{"formula": "AlAgMgSe3", "sg": "Cm, #8", "xc": "r2SCAN", "electron effective mass m* [m_0]": 0.19}
{"formula": "ordered CuInS1.5Te0.5", "sg": "C2, #5", "xc": "r2SCAN", "electron effective mass m* [m_0]": 0.07}
{"formula": "HfSn2S4Se2", "sg": "C2/m, #12", "xc": "HSE06+D3(BJ)", "remark": "doubtful: it includes the strain energy of another functional's geometry", "heat of formation [eV per atom]": -0.88}
{"formula": "A15 Ti3Sb", "case": "-0.8% (001) biaxial strain", "lab value": "unstrained Ti3Sb (Pm-3n): band gap = 0 eV (a metal, no gap)", "xc": "revTPSS", "computed band gap [eV]": 0.00}
{"formula": "FeMg6Ge2", "sg": "P-62m", "xc": "r2SCAN", "length of lattice vector a [angstrom]": 7.851, "c lattice constant [angstrom]": 3.151, "crystal density [g/cm3]": 3.425, "average nearest-neighbor distance [angstrom]": 2.799, "minimum first-shell distance around Mg [angstrom]": 2.702, "longest Mg–X distance (X = first-shell neighbor) [angstrom]": 3.181}
{"formula": "PtIr3Nb4", "sg": "P2/m, #10", "xc": "SG4", "heat of formation [eV per atom]": -0.58}
{"formula": "μ-Co7Nb6", "sg": "R-3m, #166", "case": "+2% [0001] uniaxial strain", "xc": "PBEsol", "remark": "doubtful", "magnetic moment [μ_B/atom]": 0.00}
{"formula": "alpha-NbO2", "sg": "I41/a", "case": "+1% biaxial strain in the (001) plane, other dimensions held", "xc": "HSE06", "remark": "without LO-TO splitting", "ω_max(Γ) [cm^-1]": 818}
{"formula": "Zn7Cu", "sg": "Fmmm", "xc": "MACE-MPA-0 (machine-learned potential)", "atomic volume [Å³/atom]": 14.3}
{"formula": "Bi2SnHf6", "sg": "P-62m, #189", "case": "P-62m ordering, 42% unlike pairs", "xc": "r²SCAN+SOC", "remark": "doubtful: it includes the strain energy of another functional's geometry", "heat of formation [eV per atom]": -0.15}
{"formula": "Cr2MnSiSe6", "sg": "R3, #146", "case": "+1% (0001) biaxial strain", "xc": "PBEsol", "density of electronic states g(E) within roughly 0.2 eV on either side of the Fermi level [states/eV per atom]": 0.395, "spin polarization near E_F [%]": 53.34, "maximum local spin moment [μB]": 3.527, "elastic strain energy [meV atom⁻¹]": 1.529, "mean in-plane normal stress in the tension-positive convention [GPa]": 1.258}
{"formula": "Mo3NbAl2N2", "sg": "P3m1", "xc": "r2SCAN", "crystal density [g/cm3]": 7.358, "average nearest-neighbor distance [angstrom]": 2.315, "length of lattice vector a [angstrom]": 2.878, "c lattice constant [angstrom]": 14.56, "average Mo-site bond length (3 nearest neighbors) [angstrom]": 2.155}
{"formula": "AlSnGaNi2", "sg": "Cm, #8", "xc": "r2SCAN", "crystal density [g/cm3]": 7.440, "average nearest-neighbor distance [angstrom]": 2.448}
{"formula": "RhYP", "sg": "I41md, #109", "xc": "PBEsol+DMFT", "computed band gap [eV]": 0.00}
{"formula": "LaAu2Si2", "sg": "P4/nmm", "case": "on the lattice of UAu2Si2", "xc": "HISS", "density of electronic states g(E) within roughly 0.2 eV on either side of the Fermi level [states/eV per atom]": 0.213}
{"formula": "GaSb", "sg": "Pa-3, #205", "lab value": "GaSb (F-43m): density = 5.61 g/cm³ (300 K)", "xc": "r2SCAN", "crystal density [g/cm3]": 5.998, "average nearest-neighbor distance [angstrom]": 2.631, "length of lattice vector a [angstrom]": 7.513, "average Sb-site bond length (4 nearest neighbors) [angstrom]": 2.689}